Simulation summary

formula & space group & case & functional & remark & result & measured \\
\hline
Hg5SSe3Te & No. 44 & - & r²SCAN & - & density 7.759 g/cm³; mean distance to the nearest neighbour 2.670 Å; lattice constant a 4.408 Å; lattice constant b 4.408 Å; lattice constant c 30.83 Å; mean distance from the Hg site to its 4 nearest neighbours 2.691 Å & - \\
Al2Nb5TiC4 & No. 156 & - & r²SCAN & - & formation energy -0.7 eV/atom & - \\
Al4BAs3Sb2 & R3m & - & PET-OMat-S (machine-learned potential) & - & elastic constant C44 28.52 GPa; Poisson's ratio (Hill average) 0.282; Vickers hardness (empirical estimate) 4.615 GPa; longitudinal speed of sound in a polycrystal 5.008 km/s; transverse speed of sound in a polycrystal 2.758 km/s; elastic Debye temperature 316.1 K & - \\
AlGa2ZnBa & No. 119 & +2% uniaxial strain along [001] & r2SCAN+SOC & - & density of states within about 0.2 eV of the Fermi level 0.309 states/eV per atom; energy relative to the unstrained cell 1.826 meV/atom; uniaxial stress, positive in tension 1.262 GPa & - \\
Al2RuTi & No. 216 & +1.2% biaxial strain in the (001) plane & r²SCAN & - & density 5.853 g/cm³; mean distance to the nearest neighbour 2.655 Å; shortest distance from Ti to its first shell of neighbours 2.655 Å; longest distance from Ti to its first shell of neighbours 2.655 Å; strain normal to the (001) plane -1.790 % & - \\
MgLaCo2P2 & P-3m1 & - & HSE & - & calculated band gap 0.0 eV & - \\
AuBa2As & No. 225 & - & r2SCAN+SOC & - & volume 32 Å³/atom & - \\
Ba2SrW2O9 & R-3m & +2.25% shear strain between [1-100] and [0001] & BLYP & - & calculated smallest direct gap 2.471 eV & - \\
Al2GaBAs4 & Pmm2 & - & HSE & - & highest zone-centre vibration of the computed cell 600.8 cm⁻¹ & - \\
PtRh2YB & No. 123 & - & optB88-vdW & doubtful: it includes the strain energy of another functional's geometry & formation energy -0.9 eV/atom & - \\
ZrTa2AlC2 & P63mc & - & GGA-PBEsol & - & lowest optical phonon at the zone centre (negative if imaginary) 50.19 cm⁻¹; resistivity from phonons at 300 K (in the basal plane) 20.86 μΩ cm; resistivity from phonons at 300 K (along c) 43.59 μΩ cm; electron-phonon coupling constant λ 0.283; electrons' mean free path at 300 K 8.610 nm & - \\
PdRuSi2 & No. 123 & - & r²SCAN & - & volume 13 Å³/atom & - \\
NiInF6 & No. 148 & +1.5% uniaxial strain along [0001] & PBEsol+DMFT & - & largest lasting moment of a d shell in the paramagnet 2.813 μB; largest instantaneous moment of a d shell 2.842 μB & - \\
In3Zn3La3EuCa2 & No. 44 & - & GGA-PBEsol & - & magnetic moment 0.6 μB/atom & - \\
CuYSi & No. 63 & - & HSE & - & volume 19 Å³/atom & CuYSi (P63/mmc): volume 18.49 Å³/atom (diffraction) \\
ordered AlAs0.4Sb0.6 & No. 166 & -1% biaxial strain in the (11-20) plane & HSE & - & density of states within about 0.2 eV of the Fermi level 0.342 states/eV per atom; energy relative to the unstrained cell 1.431 meV/atom; mean in-plane stress, positive in tension -1.141 GPa & - \\